Calculated properties

Crystal	Symmetry	Case	Method	Remark	Mean atomic volume [Å^3/atom]	experimental value
ordered Cd0.5Hg0.5Se	Pmn2_1, #31	-	PET-MAD-S 1.6 (machine-learned potential)	-	29.3	-
cubic CsPbF3	Pm-3m, #221	uniaxial strain ∥ [001]: -0.75%	DFT (PBEsol)	-	22.1	unstrained CsPbF3 (Pm-3m): volume 22.12 Å³/atom (diffraction)
Y2O3	P2_1/m, #11	-	SevenNet-0 (machine-learned potential)	-	14.1	Y2O3 (Ia-3): volume 14.89 Å³/atom (diffraction)
EuGe2-type CaSi2	-	-	PET-OMat-S (machine-learned potential)	-	21.4	volume 22.25 Å³/atom (diffraction)
Sr2TiNbO6	P4/mmm	-	CHGNet 0.3.0 (machine-learned potential)	-	13.0	-
Sr2TiGeO6	Fm-3m, #225	-	MACE-MPA-0 (machine-learned potential)	-	11.8	-
InScN2	P-4m2	+0.5% biaxial strain in the (001) plane	DFT (PBEsol)	-	14.9	-
Zn4Te2SSe	Amm2	at 6 GPa	PBE+D3	-	22.8	-
TiO2	Pnma	-	Buckingham (force field)	-	17.1	TiO2 (P42/mnm): volume 10.41 Å³/atom (diffraction)
Si2C3	R3m, #160	P = 3 GPa	GFN1-xTB (tight binding)	doubtful: it relaxed to a cell whose proportions differ from the given one's by over 8%	10.2	-
AlCu	P4/nmm, #129	-	EAM (force field)	doubtful: it relaxed to a cell whose proportions differ from the given one's by over 8%	14.4	AlCu (C2/m): volume 14.03 Å³/atom (diffraction)
gamma-InSe	R3m	-	PBE+D3(BJ)	-	29.3	-
SnGeSi	Cm	-	GFN1-xTB (tight binding)	-	25.8	-
AuI	P42/ncm	-	r2SCAN+rVV10	-	32.2	volume 32.48 Å³/atom (diffraction)
Mn	Fm-3m	at 4 GPa	MEAM (force field)	-	12.2	Mn (I-43m) at ambient pressure: volume 12.20 Å³/atom (diffraction)
ordered W0.5Mo0.5Te2	P-3m1, #164	-	rev-vdW-DF2	-	25.4	-
alpha-BeCl2	Ibam, #72	-	rev-vdW-DF2	-	21.6	volume 22.58 Å³/atom (diffraction)
MnFeNi2	Imm2	-	DFT (PBEsol)	-	10.6	-
ordered Ge2.5Si0.5N4	I-4, #82	-	MACE-MPA-0 (machine-learned potential)	-	11.4	-
Ge2SiN4	Imma, #74	-	MACE-MPA-0 (machine-learned potential)	-	9.5	-
CaAl2SnO6	R32, #155	-	SevenNet-0 (machine-learned potential)	-	10.3	-
L10 NiFe	P4/mmm	-	EAM (force field)	-	11.3	volume 11.49 Å³/atom (diffraction)
NiCu5Al2	R-3m, #166	-2% (11-20) biaxial strain	EAM (force field)	-	12.8	-
Ti2PtPdSi4	Pm	-3.6% biaxial strain in the (100) plane	MACE-MPA-0 (machine-learned potential)	doubtful: it relaxed to a cell whose proportions differ from the given one's by over 8%	15.5	-